Within PET-OMat-S (machine-learned potential), monteponite (cadmium oxide) (ε_biax = +1.2% in the (001) plane) is found to have a volume per atom of 13.8 A^3/atom. As measured, unstrained CdO (Fm-3m) has a volume of 12.94 Å³/atom (diffraction).